DFT results

* Na$_2$TiBr$_6$ in P$\bar{3}$1m: DFT-r2SCAN V/N 29 A^3/atom
* RbBeP in P63/mmc: r2SCAN+rVV10 V/N 22 A^3/atom
* La$_3$ScBi$_2$Sb$_3$ in P6$_3$/mcm: r2SCAN+rVV10 V/N 29 A^3/atom
* ScNbIr2Bi2 in I-42d: r2SCAN+rVV10 V/N 21 A^3/atom
* BeBC$_3$N$_3$ in R3m: DFT-r2SCAN V/N 17 A^3/atom
* PdAlGe in F$\bar{4}$3m: DFT-r2SCAN V/N 17 A^3/atom
* KNa$_2$BP$_2$ in Pnnm: r2SCAN+rVV10 V/N 25 A^3/atom
* YP$_3$ in R$\bar{3}$m: r2SCAN+rVV10 V/N 22 A^3/atom
* NdNiAs$_2$ in P4/nmm: DFT-r2SCAN V/N 20 A^3/atom
* Rh$_3$PtGaSi$_3$ in R3: DFT-PBE V/N 14 A^3/atom
* Rh$_2$Si in Pnma: DFT-r2SCAN V/N 13 A^3/atom
* NaNO2 in Imm2: DFT-r2SCAN V/N 13 A^3/atom; vs observed: volume 13.00 Å³/atom (30 K, diffraction)
* YZrS$_2$ in P6$_3$/mmc: DFT-r2SCAN V/N 19 A^3/atom
* CaGa$_2$Br$_5$Cl in P2$_1$2$_1$2$_1$: r2SCAN+rVV10 V/N 29 A^3/atom
* Hg$_2$AuNbF$_6$ in P312: vdW-DF3-opt2 V/N 16 A^3/atom
* rock-salt ytterbium monosulfide: DFT-r2SCAN V/N 21 A^3/atom; vs observed: volume 22.87 Å³/atom (diffraction)
* Ni$_3$InPbS$_2$ in R$\bar{3}$m: DFT-PBEsol V/N 16 A^3/atom
* matlockite-type calcium hydride bromide: HSE06+D3 V/N 18 A^3/atom; vs observed: volume 19.62 Å³/atom (diffraction)
* Ca$_8$Si$_{19}$O$_{40}$F$_{12}$ in P1: DFT-r2SCAN V/N 14 A^3/atom
* Ni$_2$UO$_6$ in C2/m: r2SCAN+U V/N 11 A^3/atom
* Tc$_3$As$_7$ in Cmcm: DFT-r2SCAN V/N 17 A^3/atom
* PtI$_2$Br$_2$ in Cmmm: rev-vdW-DF2 V/N 30 A^3/atom
* 2H-strontium nickelate: r2SCAN+U+rVV10 V/N 12 A^3/atom
* NaFeO2 in Fd-3m: r2SCAN+U V/N 10 A^3/atom; vs observed: NaFeO2 (Pna21): volume 13.60 Å³/atom (diffraction)
* potassium trichlorostannate (KSnCl$_3$) in R$\bar{3}$: r2SCAN+rVV10 V/N 32 A^3/atom
* Pd2InSb in Fm-3m: DFT-HSE06 V/N 18 A^3/atom
* Zr$_3$As$_2$S in R$\bar{3}$m: DFT-r2SCAN V/N 20 A^3/atom
* α-molybdenum diboride: DFT-r2SCAN V/N 9 A^3/atom; vs observed: volume 8.27 Å³/atom (diffraction)
* CsTiTcAs$_2$ in I$\bar{4}$m2: DFT-r2SCAN V/N 25 A^3/atom
* KGe2As2 in R-3m: r2SCAN+rVV10 V/N 26 A^3/atom
* PaSe in C2/m: DFT-r2SCAN V/N 24 A^3/atom
* Cs$_2$YAcS$_4$ in P2/m: DFT-PBEsol V/N 31 A^3/atom